{"formula": "GeI2LaY", "case": "ultrathin sheet, +0.75% biaxial strain in its plane", "xc": "r²SCAN", "computed minimum vertical band gap [eV]": 0.830}
{"formula": "cubic BaSrTi2O6 (BST50)", "sg": "Fm-3m, cubic", "case": "+0.75% biaxial strain in the (001) plane", "xc": "r²SCAN", "computed minimum vertical band gap [eV]": 2.173, "experimental value": "BaSrTi2O6 (alloy, Pm-3m): smallest direct gap = 3.96 eV (film, optical transmittance)"}